Crystal; Space group; Theory; Remark; ΔE_f [eV atom⁻¹]; experiment
AlB2-type magnesium diboride; -; RPA@r2SCAN; -; -0.2; formation enthalpy -55.66 kJ/mol, or -0.1923 eV/atom (calorimetry)
ZrAuAg₂; I4/mmm; HSE; -; -0.1; -
WNbSiGe; Pmm2; DFT-LDA; doubtful: it includes the strain energy of another functional's geometry; -0.1; -
CdAt₂; R-3m; optB88-vdW; -; -0.7; -
WNi₂; Immm; GAM; -; 0.0; -
half-Heusler ScPdBi; F-43m; GGA-PBEsol; -; -0.9; -
LaCo₂SnSi; I4mm; PET-OMat-S (machine-learned potential); -; -0.5; -
AcRhH₆; R-3m; PBEsol+SOC; doubtful: it includes the strain energy of another functional's geometry; -0.5; -
Ta5VPd4; Cmmm; PET-MAD-S 1.6 (machine-learned potential); -; -0.3; -
SrMgInAl₂; Imm2; r²SCAN; -; -0.3; -
Rb2Pb2S3; C2/m; DFT-LDA; -; -0.8; -
lithium metaborate; Cc; r²SCAN; -; -2.5; LiBO2 (P21/c): formation enthalpy -246.7 kcal/mol (298 K)